We ran PET-OMat-S (machine-learned potential) on ScTiGa in P4/nmm and found that its Voigt–Reuss–Hill shear modulus is 32.31 GPa, its VRH-averaged elastic modulus E is 85.62 GPa, its elastic constant C11 is 106.0 GPa, its elastic constant C12 is 86.05 GPa, its elastic constant C13 is 49.72 GPa and its elastic constant C33 is 151.2 GPa.

We ran SevenNet-0 (machine-learned potential) on CaFeNi₃Ru in No. 191 (2/2 superlattice) and found that its volume is 14.7 Å³/atom.

We ran M08-SO on ordered Mg₀.₅Cd₀.₅Se in No. 122 and found that its calculated band gap is 3.85 eV.

We ran r²SCAN on CoFe₆MnNi₂Pd₂ in No. 6 (1/1 superlattice) (remark: doubtful: it includes the strain energy of another functional's geometry) and found that its E_form is 0.04 eV/atom.

We ran HSE06+D3(BJ) on HNbSe₂ in No. 160 and found that its elastic constant C44 is 26.64 GPa, its highest Gamma-point phonon wavenumber of the calculated cell is 1358 cm-1 and its Poisson's ratio from the Hill-averaged bulk and shear moduli is 0.212.

We ran HSE12s on aluminium diboride (AlB₂) in No. 191 and found that its average DOS within approximately ±0.4 eV of the Fermi level is 0.108 states/eV per atom.

When ruthenium dinitride (RuN₂) in No. 58 is calculated with r²SCAN, the volume is 9.0 Å³/atom.

When PdRu in No. 187 (3/3 superlattice) is calculated with PBEsol, the average DOS within approximately ±0.4 eV of the Fermi level is 1.086 states/eV per atom.

When Co₃Ni₃Pt₂ in No. 47 (1/1 superlattice) is calculated with LDA, the net magnetic moment μ is 0.97 μB/atom.

When Mg2ZrTiO6 in R3 (2 + 2 superlattice) is calculated with HSE06, the calculated band gap is 5.24 eV.

When a 2D form of boron monoselenide (BSe) (two monolayers stacked with a 180° twist, selenium over hollow sites) is calculated with r2SCAN+D3(BJ), the electron affinity χ is 2.98 eV.

When HfNZr in No. 10 is calculated with HSE06, the average DOS within approximately ±0.4 eV of the Fermi level is 0.501 states/eV per atom.

We ran r²SCAN on BiIn₈Sb in No. 164 (1/1 superlattice) (remark: doubtful: differences from other cells or methods may come from unequal k-meshes, smearings or other settings) and found that its D_calc is 7.530 g/cc, its avg. NN distance rNN is 3.361 Å, its unit cell dimension a is 3.394 Å, its unit-cell edge length c is 27.62 Å, its mean separation ⟨d⟩ between bismuth and its 12 closest neighbors is 3.433 Å and its mean separation ⟨d⟩ between antimony and its 12 closest neighbors is 3.373 Å.

We ran r²SCAN on Nb6GeSb in Pm-3 (1 + 1 superlattice) and found that its E_form is -0.34 eV/atom.

When CsMg₂RbSb₂ in No. 99 is calculated with HSEsol, the calculated band gap is 1.46 eV.

When 3R-niobium(IV) selenide in No. 160 is calculated with vdW-DF3-opt1, the volume is 21.5 Å³/atom. In experiments on it, the volume is 21.62 Å³/atom (diffraction).

When lanthanum orthotantalate (LaTaO₄) in No. 13 is calculated with PBEsol, the calculated band gap is 3.86 eV.

We ran BEEF-vdW on TiNbCoNiCu2 in P3m1 (1 + 1 superlattice) and found that its average DOS within approximately ±0.4 eV of the Fermi level is 0.899 states/eV per atom.

We ran MACE-MPA-0 (machine-learned potential) on GeNi₂SiTi in No. 107 (1/1 superlattice) and found that its volume is 13.6 Å³/atom.

We ran r2SCAN+SOC on CuPtAl3 in P2/c (2 + 2 superlattice) (remark: doubtful: it includes the strain energy of another functional's geometry) and found that its E_form is -0.64 eV/atom.

When 1T-HfTe2 in P-3m1 is calculated with r2SCAN+D3(BJ), the elastic constant C33 is 33.17 GPa, the elastic constant C44 is 13.01 GPa and the Poisson's ratio from the Hill-averaged bulk and shear moduli is 0.192.

When Hf₃IrRu₂ in No. 123 is calculated with v2-sregTM, the average DOS within approximately ±0.4 eV of the Fermi level is 0.552 states/eV per atom.

When NbO₆RuSr₂ in No. 225 is calculated with PBEsol, the average DOS within approximately ±0.4 eV of the Fermi level is 0.333 states/eV per atom, the DOS spin polarization near EF is -34.24 % and the max. atomic spin moment ms is 0.695 Bohr magnetons.

When C₂NbW in No. 26 (2/2 superlattice) is calculated with PBEsol, the average DOS within approximately ±0.4 eV of the Fermi level is 0.551 states/eV per atom.